Simulation summary

V3PdCu intermetallic [I4mm, tetragonal], +1.5% biaxial strain in the (001) plane
functional: PET-OMat-S (machine-learned potential)
atomic volume: 13.7 Å³ per atom

Ti2SiWC4 [P3m1]
functional: MACE-MPA-0 (machine-learned potential)
atomic volume: 12.3 Å³ per atom

Au4Ag4Ge (gold silver germanide) [I4/mmm, tetragonal]
functional: OFR2
formation enthalpy: 0.00 eV per atom

RuMo2SiN2 [P4mm, tetragonal]
functional: AM05
electronic density of states near the Fermi level (within about 0.2 eV): 0.812 states/eV per atom

IrAgCu2 intermetallic [P2/m, monoclinic]
functional: DFT (r2SCAN)
remark: doubtful: it includes the strain energy of another functional's geometry
formation enthalpy: 0.23 eV per atom

TiVRh [P2/c], +3% biaxial strain in the (001) plane
functional: optPBE-vdW
computed band gap Eg: 0.00 eV

monoclinic ZrO2 [P21/c, monoclinic], +6.75% shear strain between [100] and [010]
functional: DFT (r2SCAN)
average electron effective mass: 2.12 m₀

Rb2NiBr5 (rubidium nickel bromide) [I4mm, tetragonal]
functional: DFT (r2SCAN)
lattice parameter a: 7.536 Å
c: 9.676 Å
ρ: 3.802 g/cm³
⟨dNN⟩: 2.692 Å

BiSeI [P21/m, monoclinic]
functional: LAK
average electron effective mass: 0.27 m₀

NbCoCu4 intermetallic [F-43m, cubic], -1.5% biaxial strain in the (001) plane
functional: SevenNet-l3i5 (machine-learned potential)
strain energy Es: 4.934 meV/atom
mean in-plane stress σ∥ (positive = tensile): -4.309 GPa

BeMg4Se3Te2 [Imm2, orthorhombic]
functional: SevenNet-l3i5 (machine-learned potential)
remark: without LO-TO splitting
highest-frequency Γ mode without LO–TO splitting: 402 1/cm

Ru3Al4 intermetallic [R-3m, rhombohedral]
functional: DFT-PBEsol
electronic density of states near the Fermi level (within about 0.2 eV): 0.479 states/eV per atom

CaLi2SiTe4 [I-42m, tetragonal]
functional: TASK
computed band gap Eg: 1.40 eV

MoMnFeZn intermetallic [F-43m, cubic]
functional: DFT (r2SCAN)
remark: doubtful
electronic density of states near the Fermi level (within about 0.2 eV): 0.399 states/eV per atom
Fermi velocity averaged over the Fermi surface: 2.727 10⁵ m/s
electron spin polarization in an energy window around EF: -15.77 %
highest spin magnetic moment among all atomic sites: 3.308 μ_B

Sr4SeTe3 [Cmmm, orthorhombic]
functional: hybrid DFT (HSE06)
distance from tellurium to the furthest atom in its first coordination sphere: 3.367 Å

SrAl2S4 [I422], on the lattice of BaAl2S4
functional: hybrid DFT (HSE06)
⟨dNN⟩: 2.412 Å
mean distance d_avg of the 8 nearest atoms from the Sr site: 3.301 Å

Mg2Cd3Se3Te2 [R3m, rhombohedral], -4.5% biaxial strain in the (10-10) plane, other dimensions held
functional: DFT (r2SCAN)
average electron effective mass: 0.14 m₀

La4NiPt3Sn2 [Cm], -1% biaxial strain in the (010) plane
functional: DFT-PBEsol
computed band gap Eg: 0.00 eV

Nb2Re2STe7 [P3m1, trigonal]
functional: r2SCAN+rVV10
remark: doubtful: the cells may be in different spin or electronic states, so their differences needn't come from the stated change
net spin moment: 0.15 μB/atom

NbPt intermetallic [Pmma, orthorhombic]
functional: PET-OMAD-S (machine-learned potential)
formation enthalpy: -0.65 eV per atom

MnCoHfSi2 (manganese cobalt hafnium silicide) [I-4m2, tetragonal]
functional: MACE-MPA-0 (machine-learned potential)
remark: doubtful: it relaxed to a cell whose proportions differ from the given one's by over 8%
bulk modulus B0: 164 GPa

CuVO3 (copper vanadium oxide) [Im-3, cubic], -0.8% biaxial strain in the (111) plane
functional: DFT (r2SCAN)
lattice parameter a: 7.194 Å
ρ: 5.798 g/cm³
⟨dNN⟩: 1.932 Å
shortest bond length from Cu to its first coordination sphere: 1.938 Å
distance from copper to the furthest atom in its first coordination sphere: 2.562 Å
lattice strain Δd/d0 of the (111) planes: 0.809 %
measured: unstrained CuVO3 (Im-3): a = 7.248 Å (polycrystal)

Ag2PdO2 (silver palladium oxide) [Immm, orthorhombic], +1% biaxial strain in the (010) plane
functional: PET-MAD-S 1.6 (machine-learned potential)
remark: without LO-TO splitting
highest-frequency Γ mode without LO–TO splitting: 497 1/cm

Ca4Zn2N2AsP [Pm, monoclinic], on the lattice of Sr4Zn2N2AsP
functional: hybrid DFT (HSE06)
computed minimum vertical band gap: 1.279 eV

Cu2SiS4 [I-42m, tetragonal]
functional: DFT-PBEsol
atomic volume: 18.3 Å³ per atom

CrPt intermetallic [P4/mmm, tetragonal], -2% uniaxial strain along [001]
functional: PBEsol+DMFT
largest lasting magnetic moment of any d shell in the paramagnetic regime: 2.156 μ_B
maximum instantaneous local moment of a d shell: 2.884 μ_B

Ni3Sn4 intermetallic [C2/m, monoclinic], -1.2% uniaxial strain along [100]
functional: DFT (LDA)
computed band gap Eg: 0.00 eV
measured: unstrained Ni3Sn4 (C2/m): band gap = 0 eV (metallic, no gap)

Be8HfTi3 [Fmmm], on the lattice of Be8HfZr3
functional: DFT (LDA)
electronic density of states near the Fermi level (within about 0.4 eV): 0.735 states/eV per atom

ScMnGe (scandium manganese germanide) [P-62m, hexagonal]
functional: hybrid DFT (HSE06)
atomic volume: 18.2 Å³ per atom

CH4N2Se [P-421m, tetragonal]
functional: rVV10
remark: doubtful
harmonic average of the effective mass of holes over crystal directions: 2.028 m₀

Bi2Se3 (bismuth selenide) [P21/m, monoclinic]
functional: DFT-PBEsol
atomic volume: 30.3 Å³ per atom
measured: Bi2Se3 (R-3m): volume = 28.38 Å³/atom (diffraction)

Zr2Cr2CN3 [Imm2, orthorhombic], spins ferromagnetic
functional: DFT-PBEsol
electronic density of states near the Fermi level (within about 0.4 eV): 0.530 states/eV per atom
electron spin polarization in an energy window around EF: -0.28 %
highest spin magnetic moment among all atomic sites: 0.542 μ_B